Within PET-OMat-S+D3(BJ) (machine-learned potential), SnMg$_2$SiN$_4$ [I-4] is found to have a formation energy per atom of -0.90 eV per atom. Within GGA-PBE, Zr$_2$HfN$_3$ [C2/m] is found to have a volume per atom of 12.0 Å^3/atom. Within GGA-PBE, Ag$_4$SrBaO$_4$ [I-4m2] is found to have a CBM effective mass of 0.65 m_0. An aluminum dopant on a magnesium site (Al$_{\mathrm{Mg}}$) in Zn$_2$MgO$_3$ [P31m] (site fraction 1/6) was studied in GGA-PBEsol, where its calculated largest energy gap near the Fermi level equals 1.295 eV and its calculated energy separation between the highest filled and lowest empty states equals 0.000 eV. When Zn2MgO3 (alloy, P63mc) is measured, the band gap is 3.99 eV (film, optical transmission). Within r²SCAN, a carbon dopant on a boron site (C$_{\mathrm{B}}$) in Ni$_2$B [I4/mcm] (site fraction 1/8) is found to have a lattice parameter a of 4.905 Å, a c-axis length of 4.250 Å, a mean dopant-site bond length (CN = 10) of 2.116 Å and a lattice volume change on a per-atom basis of -0.044 %. Within rev-vdW-DF2, a chromium dopant on a molybdenum site (Cr$_{\mathrm{Mo}}$) in MoTiS$_4$ [P-6m2] (site fraction 1/4) (remark: doubtful) is found to have a lattice parameter a of 3.225 Å, a c-axis length of 12.09 Å, a mean dopant-site bond length (CN = 6) of 2.346 Å and a lattice volume change on a per-atom basis of -1.172 %. A neutral vacant titanium site (Va$_{\mathrm{Ti}}$) in TiZrN$_2$ [P4/mmm] (32-atom simulation cell, with respect to the elemental phases) was studied in GGA-PBE (remark: doubtful: it includes the strain energy of another functional's geometry), where its energy of formation equals 2.58 eV. Within GLLB-SC, 4H-PbI$_2$ is found to have a calculated E$_g$ of 3.78 eV. When PbI2 (P63mc) is measured, the band gap is 2.44 eV (nanostructure, 27 nm, band-edge photoluminescence peak wavelength). Within rev-vdW-DF2, WMoS2Se2 [Pm] (remark: doubtful: it includes the strain energy of another functional's geometry) is found to have a formation energy per atom of -0.80 eV per atom. Within HSE06, GaCuSSe(010) [Cc] (11.5 Å thick film) is found to have a calculated minimum direct band gap of 2.288 eV. Experiment gives bulk GaCuSSe (I-42d) an optical gap of 1.92 eV (absorption). Within LDA, Ta$_2$TiN$_3$ [I4/mmm] (remark: doubtful: it includes the strain energy of another functional's geometry) is found to have a formation energy per atom of -1.60 eV per atom. Within PBE+D3(BJ), Ce$_2$O$_2$Te [I4/mmm] is found to have a formation energy per atom of -2.86 eV per atom.